PBE+D3 run on alpha-LiBi, at 4 GPa finished: frequency of the lowest Γ-point optical mode (negative values denote imaginary frequencies) = 245.7 cm⁻¹
PET-MAD-S 1.6+D3(BJ) (machine-learned potential) run on rutile SnO2 (P42/mnm), -0.75% biaxial strain in the (110) plane finished: average volume per atom = 12 A^3/atom; vs measured: unstrained SnO2 (P42/mnm): volume 11.97 Å³/atom (diffraction)